Simulation summary

Formula; Space group; System; expt.; Method; Remark; Result
V2WTa; Fm-3m; -; -; DFT-r2SCAN; -; "density of states within about 0.2 eV of the Fermi level 1.239 states/eV per atom; mean Fermi velocity 4.818 10⁵ m/s"
α-ThSi2-type LaSi2; I4_1/amd; shear strain of +4.5% between the [110] and [001] directions; -; DFT-r2SCAN; -; "density of states within about 0.2 eV of the Fermi level 0.430 states/eV per atom; energy relative to the unstrained cell 6.465 meV/atom; shear stress 2.032 GPa"
Hf3ZrCN3; R3m; +0.5% uniaxial strain along [0001]; -; DFT-PBE; -; "density of states within about 0.2 eV of the Fermi level 0.291 states/eV per atom; energy relative to the unstrained cell 0.294 meV/atom; uniaxial stress, positive in tension 1.767 GPa"
ZrNb2CN2; I4/mmm; -; -; DFT-PBEsol; -; density of states within about 0.2 eV of the Fermi level 0.399 states/eV per atom
intermetallic W3Re; P2/m; under biaxial strain of +2% in the (001) plane, other dimensions fixed; -; DFT-r2SCAN; -; "density of states within about 0.2 eV of the Fermi level 0.659 states/eV per atom; mean Fermi velocity 6.238 10⁵ m/s"
Ge2Au2Te5; P-3m1; uniaxial [1-100] strain of -1.6%; -; DFT (LDA); doubtful; density of states within about 0.2 eV of the Fermi level 0.393 states/eV per atom
K2PbSiTe4; C2/m; under biaxial strain of +1.5% in the (001) plane, other dimensions fixed; -; DFT-PBE; -; "density of states within about 0.2 eV of the Fermi level 0.535 states/eV per atom; energy relative to the unstrained cell 2.683 meV/atom; mean in-plane stress, positive in tension 0.801 GPa"
strontium nitride (Sr2N); R-3m; uniaxial strain ∥ [0001]: +2.4%, transverse dimensions constant; -; PW91; -; "density of states within about 0.2 eV of the Fermi level 0.316 states/eV per atom; mean Fermi velocity 4.767 10⁵ m/s; energy relative to the unstrained cell 1.933 meV/atom; uniaxial stress, positive in tension 0.929 GPa"
TaMoCo4Ni2; Amm2; -; -; DFT (LDA); -; "density of states within about 0.2 eV of the Fermi level 0.868 states/eV per atom; spin polarisation near the Fermi level -21.56 %; largest spin moment on one atom 0.149 μB"
hafnium tungsten carbide (Hf2W2C3); R-3m; uniaxial [0001] strain of +1.5%; -; DFT-PBEsol; -; density of states within about 0.2 eV of the Fermi level 0.470 states/eV per atom
copper chloride (CuCl2); Pnnm; under biaxial strain of -3% in the (010) plane, other dimensions fixed; unstrained CuCl2 (monoclinic layered, C2/m): ordered moment = 0.5 μB (for Cu, 2 K, neutron powder diffraction); DFT (LDA); -; "density of states within about 0.2 eV of the Fermi level 0.911 states/eV per atom; largest spin moment on one atom 0.000 μB"
KBaInP2; P-4m2; -; -; DFT-PBEsol; doubtful; density of states within about 0.2 eV of the Fermi level 0.153 states/eV per atom
TaRu3; Pm-3m; +1.5% uniaxial strain along [110], other dimensions held; -; LDA (VWN); -; "density of states within about 0.2 eV of the Fermi level 1.156 states/eV per atom; mean Fermi velocity 4.676 10⁵ m/s"
intermetallic Co3Ni; P2/m; -; -; DFT-r2SCAN; -; "density of states within about 0.2 eV of the Fermi level 0.757 states/eV per atom; spin polarisation near the Fermi level -64.99 %; largest spin moment on one atom 1.838 μB"
cadmium indium tin oxide (CdIn2SnO6); P-6m2; -; -; r²SCAN+rVV10; -; density of states within about 0.2 eV of the Fermi level 0.087 states/eV per atom
hafnium vanadium hydride (HfVH3); Cmcm; -; -; DFT-PBEsol; -; "density of states within about 0.2 eV of the Fermi level 0.521 states/eV per atom; spin polarisation near the Fermi level 23.02 %; largest spin moment on one atom 0.725 μB"
titanium niobium oxide (TiNbO4); Imm2; -; -; DFT-PBE; -; "density of states within about 0.2 eV of the Fermi level 0.588 states/eV per atom; spin polarisation near the Fermi level 54.62 %; largest spin moment on one atom 0.365 μB"
titanium palladium silicide (Ti3PdSi4); Pm; under biaxial strain of +2% in the (001) plane, other dimensions fixed; -; DFT-r2SCAN; -; "density of states within about 0.2 eV of the Fermi level 0.602 states/eV per atom; energy relative to the unstrained cell 12.07 meV/atom; mean in-plane stress, positive in tension 6.537 GPa"
lithium oxide (LiO8); C2/m; -; -; PBE+D3(BJ); -; density of states within about 0.2 eV of the Fermi level 0.358 states/eV per atom
C15 Mg2La; Fd-3m; -; -; DFT-r2SCAN; -; density of states within about 0.2 eV of the Fermi level 0.784 states/eV per atom
vanadium telluride (V2Te3); R-3; same cell size and shape as Cr2Te3; -; DFT-PBE; -; "density of states within about 0.2 eV of the Fermi level 0.990 states/eV per atom; spin polarisation near the Fermi level 91.20 %; largest spin moment on one atom 2.064 μB"
NbOS; -; sheet, isotropic in-plane strain of -2.4%; -; DFT-PBE; -; "density of states within about 0.2 eV of the Fermi level 1.171 states/eV per atom; energy relative to the unstrained cell 21.62 meV/atom; mean in-plane stress, positive in tension -5.255 N/m"
HgZn2Se3; Immm; -; -; DFT-PBE; -; density of states within about 0.2 eV of the Fermi level 0.373 states/eV per atom
Li2AuSn; F-43m; -; -; DFT-r2SCAN; -; "density of states within about 0.2 eV of the Fermi level 0.244 states/eV per atom; mean Fermi velocity 10.88 10⁵ m/s"
TiTaW2Mo4; P4/mmm; +2.25% biaxial strain in the (001) plane; -; DFT (LDA); -; "density of states within about 0.2 eV of the Fermi level 0.579 states/eV per atom; energy relative to the unstrained cell 24.14 meV/atom; mean in-plane stress, positive in tension 11.16 GPa"
AgAuCuSn; P3m1; -; -; DFT-PBE; -; "density of states within about 0.2 eV of the Fermi level 0.391 states/eV per atom; mean Fermi velocity 9.063 10⁵ m/s"
YAl2; Fd-3m; at 1 GPa; -; WC; -; density of states within about 0.2 eV of the Fermi level 0.618 states/eV per atom
TiSSe; P6_3mc; -; -; DFT-r2SCAN; doubtful; density of states within about 0.2 eV of the Fermi level 0.135 states/eV per atom
hafnium molybdenum nitride (HfMoN2); P-6m2; same cell size and shape as HfZrN2; -; RPBE; -; density of states within about 0.2 eV of the Fermi level 0.678 states/eV per atom
TiGeSi; F222; -; -; DFT-PBE; -; density of states within about 0.2 eV of the Fermi level 0.374 states/eV per atom
intermetallic CuInSn2; P-6m2; -; -; DFT-PBEsol; doubtful; density of states within about 0.2 eV of the Fermi level 0.414 states/eV per atom
PtPdSi2; Pmn21; on the lattice of PtNiSi2; -; DFT-PBEsol; -; density of states within about 0.2 eV of the Fermi level 0.218 states/eV per atom